crystal & symmetry & lab value & method & volume [Å³ per atom] \\
\hline
BiRbS$_{2}$ & R$\bar{3}$m, No. 166 & - & SCAN & 28.7 \\
Co$_{4}$YB & P6/mmm, No. 191 & volume = 12.54 Å³/atom (diffraction) & MACE-MPA-0 (machine-learned potential) & 12.4 \\
CuNi$_{3}$ & P$\bar{6}$m2, No. 187 & - & DFT (PBEsol) & 10.6 \\
Cd$_{4}$PbSe$_{5}$ & C2/m, No. 12 & - & DFT (LDA) & 22.6 \\